{"compound": "hexagonal close-packed Pb(0001)", "system": "17.5 Å film", "method": "DFT-PBE", "work function Φ [eV]": 3.68, "lab value": "Pb (Fm-3m): work function = 4.02 eV (mean of literature values)"}
{"compound": "Ag1 Al3(111)", "space_group": "#221", "system": "4.7 Å film", "method": "DFT-PBE", "work function Φ [eV]": 4.24}
{"compound": "Ni3 Sb2 Sn2(001)", "space_group": "#12", "system": "15.1 Å film", "method": "vdW-DF-cx", "work function Φ [eV]": 4.06}
{"compound": "Nb1 Te4 W1", "system": "neutral niobium antisite on the tellurium site (next to 2 Nb and 1 W) in a sheet, 36-atom cell", "method": "DFT (r2SCAN)", "remark": "doubtful", "work function Φ [eV]": 5.07}
{"compound": "Hf1 Si4 Ta1(100)", "space_group": "#51", "system": "5.4 Å film", "method": "DFT (LDA)", "work function Φ [eV]": 4.74}
{"compound": "Fe2 Ni1(110)", "space_group": "#139", "system": "5.3 Å film", "method": "DFT-PBE", "work function Φ [eV]": 4.47}
{"compound": "Ni(001)", "space_group": "#225", "system": "5.3 Å film", "method": "DFT-PBEsol", "work function Φ [eV]": 4.83, "lab value": "work function = 5.22 eV ((001) face)"}
{"compound": "C4 Ge1 Si3 Sn2(11-20)", "space_group": "#160", "system": "6.8 Å film", "method": "DFT-PBEsol", "work function Φ [eV]": 4.53}
{"compound": "Cr1 Mn3 O8", "space_group": "#166", "system": "two-dimensional (2D) nanosheet, 1 layer", "method": "PBE+D3(BJ)", "work function Φ [eV]": 7.16}
{"compound": "C40 TaSi2(0001)", "space_group": "#180", "system": "11.0 Å film", "method": "DFT-PBEsol", "work function Φ [eV]": 4.28, "lab value": "TaSi2 (P6222): work function = 4.71 eV (298 K)"}
{"compound": "YPbPS", "space_group": "P4/mmm", "system": "(110) surface, 11.6 Å film", "method": "DFT-PBE", "remark": "doubtful", "work function Φ [eV]": 3.26}
{"compound": "Ge2 Ni1 Ru1(100)", "space_group": "#4", "system": "4.8 Å film", "method": "DFT-PBE", "work function Φ [eV]": 4.46}
{"compound": "PdSn", "space_group": "Pnma", "system": "(100) surface, 12.3 Å film", "method": "DFT (LDA)", "work function Φ [eV]": 4.63}
{"compound": "C1 Ti1 W1(11-20)", "space_group": "#156", "system": "4.5 Å film", "method": "DFT-PBE", "work function Φ [eV]": 3.64}
{"compound": "lonsdaleite-type Sn(10-10)", "system": "11.9 Å film, hydrogen-capped", "method": "DFT-PBE", "work function Φ [eV]": 4.49}
{"compound": "Mo1 Ru1 Si1(110)", "space_group": "#216", "system": "10.2 Å film", "method": "r2SCAN+rVV10", "work function Φ [eV]": 4.45}
{"compound": "Co3 O6 Pd2 Pt1(100)", "space_group": "#12", "system": "9.8 Å film", "method": "DFT-PBEsol", "work function Φ [eV]": 4.90}
{"compound": "Br2 Co1 Cr1 S2", "space_group": "#25", "system": "two-dimensional (2D) nanosheet, 2 layers", "method": "DFT (LDA)", "work function Φ [eV]": 5.81}
{"compound": "Mo1 Te2", "space_group": "#11", "system": "two-dimensional (2D) nanosheet, 1 layer", "method": "PBE+D3(BJ)", "work function Φ [eV]": 4.41, "lab value": "Mo1 Te2 (1T' (monoclinic), P21/m): work function = 4.5 eV (film, UPS)"}
{"compound": "Mo1 Ta1(100)", "space_group": "#65", "system": "9.7 Å film", "method": "DFT (r2SCAN)", "work function Φ [eV]": 3.83}
{"compound": "S1 Se1 W1", "space_group": "#160", "system": "two-dimensional (2D) nanosheet, 5 layers", "method": "PBE+D3(BJ)", "remark": "doubtful", "work function Φ [eV]": 3.25}
{"compound": "MoWN2", "space_group": "P-6m2", "system": "(11-20) surface, 5.7 Å film", "method": "DFT (r2SCAN)", "work function Φ [eV]": 4.52}
{"compound": "Mo2 Ta1 W1(110)", "space_group": "#225", "system": "6.7 Å film", "method": "DFT-PBEsol", "work function Φ [eV]": 4.77}
{"compound": "Nb2 Se3(010)", "space_group": "#11", "system": "3.4 Å film", "method": "DFT (LDA)", "work function Φ [eV]": 4.86}
{"compound": "AuCu3Sn4", "space_group": "P-3m1", "system": "(10-10) surface, 11.0 Å film", "method": "DFT-PBE", "work function Φ [eV]": 4.32}
{"compound": "Ge1 Pt2 Si1(010)", "space_group": "#11", "system": "5.5 Å film", "method": "DFT-PBE", "work function Φ [eV]": 4.73}
{"compound": "Al4 Cu1 Ir1(11-20)", "space_group": "#166", "system": "6.2 Å film", "method": "DFT-PBE", "work function Φ [eV]": 4.46}
{"compound": "N2 Ta1 W1(11-20)", "space_group": "#187", "system": "8.7 Å film", "method": "DFT-PBE", "work function Φ [eV]": 4.46}
{"compound": "Ir2Cu", "space_group": "I4/mcm", "system": "(101) surface, 3.5 Å film", "method": "DFT-PBEsol", "work function Φ [eV]": 4.82}
{"compound": "N3 Sc2 V1(10-10)", "space_group": "#164", "system": "7.9 Å film", "method": "DFT (LDA)", "work function Φ [eV]": 3.16}
{"compound": "HfTi3N4", "space_group": "C2/m", "system": "(010) surface, 7.6 Å film", "method": "DFT (r2SCAN)", "work function Φ [eV]": 3.03}
{"compound": "hcp Lu(0001)", "system": "16.4 Å film", "method": "revPBE", "work function Φ [eV]": 3.10, "lab value": "Lu (hcp, P63/mmc): work function = 3.3 eV"}